First-principles data

At the r2SCAN meta-GGA level, MgPt$_2$Al in #139 (keeping the MgPt$_2$In lattice) shows a lowest optical-branch frequency at the BZ center (negative for an imaginary mode) of 43.33 1/cm.
At the DFT-LDA level, AgAuCl4 in C2/c (+2% biaxial strain in the (001) plane) shows a lowest optical-branch frequency at the BZ center (negative for an imaginary mode) of 34.32 1/cm.
According to PET-OMAD-S (machine-learned potential), BaCdPb in #194 (remark: doubtful: it relaxed to a cell whose proportions differ from the given one's by over 8%) has a lowest optical-branch frequency at the BZ center (negative for an imaginary mode) of -52.00 1/cm.
At the rev-vdW-DF2 level, GaBNAs in #187 ((0001)-plane biaxial strain: -3%) shows a lowest optical-branch frequency at the BZ center (negative for an imaginary mode) of -129.1 1/cm.
According to r2SCAN meta-GGA, MgTa$_2$O$_6$ in #136 has a lowest optical-branch frequency at the BZ center (negative for an imaginary mode) of 25.22 1/cm, an orientationally averaged electronic relative permittivity ε$_r$,∞ of 4.684, a direction-averaged n(0) of 2.164 and a linear birefringence (e-ray index minus o-ray index) of 0.098. Experimentally, MgTa2O6 (P42/mnm) has a refractive index of 2.18 (along c, direct focusing in a polarizing microscope).
At the DFT-LDA level, ordered In$_{0.5}$Ga$_{0.25}$Al$_{0.25}$P in #6 shows a lowest optical-branch frequency at the BZ center (negative for an imaginary mode) of 52.42 1/cm.
According to DFT-LDA, AlSiCN in P3m1 (+2.4% biaxial strain in the (0001) plane, other dimensions held) has a lowest optical-branch frequency at the BZ center (negative for an imaginary mode) of 249.4 1/cm, an orientationally averaged electronic relative permittivity ε$_r$,∞ of 5.819, a direction-averaged n(0) of 2.412 and a linear birefringence (e-ray index minus o-ray index) of -0.016.
According to PET-MAD-S 1.6 (machine-learned potential), MgPdZn$_2$ in #139 has a lowest optical-branch frequency at the BZ center (negative for an imaginary mode) of 114.9 1/cm.
At the DFT (PBEsol) level, Cs$_2$GaCl$_5$ in #107 shows a lowest optical-branch frequency at the BZ center (negative for an imaginary mode) of 35.94 1/cm, an orientationally averaged electronic relative permittivity ε$_r$,∞ of 2.689, a direction-averaged n(0) of 1.640 and a linear birefringence (e-ray index minus o-ray index) of -0.040.
At the PET-MAD-S 1.6 (machine-learned potential) level, Cu$_4$Si in #229 shows a lowest optical-branch frequency at the BZ center (negative for an imaginary mode) of -94.20 1/cm.
At the DFT (PBEsol) level, Ba$_3$NF$_3$ in #11 shows a lowest optical-branch frequency at the BZ center (negative for an imaginary mode) of 38.07 1/cm, an orientationally averaged electronic relative permittivity ε$_r$,∞ of 3.892 and a direction-averaged n(0) of 1.973.
According to DFT (PBEsol), Ca$_2$SnO$_4$ in #55 ((001)-plane biaxial strain: -3%) has a lowest optical-branch frequency at the BZ center (negative for an imaginary mode) of 109.9 1/cm.
According to r2SCAN meta-GGA, ordered Hg$_{0.25}$Zn$_{0.75}$Se$_{0.25}$Te$_{0.75}$ in #160 (at 3 gigapascals) has a lowest optical-branch frequency at the BZ center (negative for an imaginary mode) of 16.81 1/cm.
At the PET-OMat-S (machine-learned potential) level, TiMoSi$_2$C$_4$ in #156 (at 16 gigapascals) shows a lowest optical-branch frequency at the BZ center (negative for an imaginary mode) of 66.76 1/cm.
According to r2SCAN meta-GGA, ordered AlSnSe$_{1.5}$S$_{0.5}$ in #42 ([010] axis strained uniaxially by -4.5%) has a lowest optical-branch frequency at the BZ center (negative for an imaginary mode) of 50.89 1/cm.
At the DFT (PBEsol) level, TiWVC$_3$ in #156 ((10$\bar{1}$0)-plane biaxial strain: -0.5%) shows a lowest optical-branch frequency at the BZ center (negative for an imaginary mode) of 121.7 1/cm.
At the r2SCAN meta-GGA level, Ta$_3$Ge$_5$As in #5 shows a lowest optical-branch frequency at the BZ center (negative for an imaginary mode) of 92.51 1/cm.
At the DFT (PBEsol) level, Hf$_2$Ti$_2$CN$_3$ in #47 shows a lowest optical-branch frequency at the BZ center (negative for an imaginary mode) of 125.7 1/cm, an electron-phonon mass enhancement parameter λ of 0.496 and an electron MFP at room temperature of 6.445 nm.
At the r2SCAN meta-GGA level, ordered Mg$_{0.8}$Hg$_{0.2}$O in #12 shows a lowest optical-branch frequency at the BZ center (negative for an imaginary mode) of 82.92 1/cm, an average κ$_L$ at room temperature of 4.464 W m⁻¹ K⁻¹ and a Tr(κ$_L$)/3 at room temperature with zero isotopic mass variance of 4.508 W m⁻¹ K⁻¹.
According to PET-OMAD-S (machine-learned potential), BeCdSSe in #25 has a lowest optical-branch frequency at the BZ center (negative for an imaginary mode) of 82.68 1/cm.
According to r2SCAN+D3(BJ)-ATM, Cs$_5$CuO$_2$Te in #123 has a lowest optical-branch frequency at the BZ center (negative for an imaginary mode) of 34.85 1/cm.
According to PET-OMAD-S (machine-learned potential), GaB$_2$NP$_2$ in #156 has a lowest optical-branch frequency at the BZ center (negative for an imaginary mode) of 135.4 1/cm, an average κ$_L$ at room temperature of 114.2 W m⁻¹ K⁻¹, a basal-plane (⊥ c) lattice thermal conductivity at room temperature of 137.4 W m⁻¹ K⁻¹, a κ$_L$,c(300 K) of 67.70 W m⁻¹ K⁻¹ and a Tr(κ$_L$)/3 at room temperature with zero isotopic mass variance of 123.9 W m⁻¹ K⁻¹.
According to PBE0, AgAlSe$_2$ in #156 has a lowest optical-branch frequency at the BZ center (negative for an imaginary mode) of 39.61 1/cm.
At the rVV10 level, Pt3SeS3Te2 in P3m1 (-2.4% biaxial strain in the (0001) plane) shows a lowest optical-branch frequency at the BZ center (negative for an imaginary mode) of 26.77 1/cm.